Calculated properties

MgO₂Zn (P4/mmm), uniaxially strained by +1.5% along [110] | r2SCAN meta-GGA | E_strain 1.226 meV/atom | σ (uniaxial, tension positive) 2.791 GPa
GeO₃Ti (R3̄) | r2SCAN meta-GGA (remark: without LO-TO splitting) | highest optical phonon frequency at Γ 698 cm-1
AcRb₂Te₄Y (P2/m) | DFT (PBEsol) | lowest zone-centre optic mode frequency (negative when imaginary) 41.37 cm-1 | orientationally averaged electronic relative permittivity εr,∞ 6.294 | isotropically averaged refractive index n(λ → ∞) 2.509
CoNiRh₂ (C2/m) | DFT-LDA (remark: doubtful: it includes the strain energy of another functional's geometry) | ΔHf 0.12 eV/atom
Mg₃SeTe₂ (Immm) | SevenNet-0 (machine-learned potential) | lowest zone-centre optic mode frequency (negative when imaginary) 66.75 cm-1
Lu₃MgO (Pm3̄m) | optB88-vdW+U | N(E) within ~0.4 eV of EF 0.641 states/eV per atom
β-CSi | DFT (PBEsol) | V/N 10.3 A^3/atom [observed: volume = 10.35 Å³/atom (diffraction)]
γ-O₂Te | HSE06 hybrid DFT | calculated minimum vertical band gap 4.462 eV [observed: O2Te (alpha-O2Te (paratellurite), P41212): smallest direct gap = 3.79 eV (powder, diffuse reflectance spectroscopy)]
Er₂O₂Sb (I4/mmm), at the lattice parameters of La₂SbO₂ | r2SCAN meta-GGA | N(E) within ~0.2 eV of EF 2.113 states/eV per atom | spin polarisation near the Fermi level -93.21 % | highest spin magnetic moment among all atomic sites 2.876 Bohr magnetons
Pt₃Se₅Te (R3) | HSE06+D3(BJ) | N(E) within ~0.4 eV of EF 0.205 states/eV per atom | mixing energy relative to PtSe₂ and PtTe₂ in the P3̄m1 structure 11.04 meV/atom
Ge₂PbSnTe₆ (P312), (0001) in-plane biaxial strain of +0.5% | rVV10 | N(E) within ~0.2 eV of EF 0.484 states/eV per atom | E_strain 0.346 meV/atom | average in-plane stress (tensile positive) 0.280 GPa
GaInN₈Sc₆ (R3m) | RS-DDH | calculated minimum vertical band gap 2.049 eV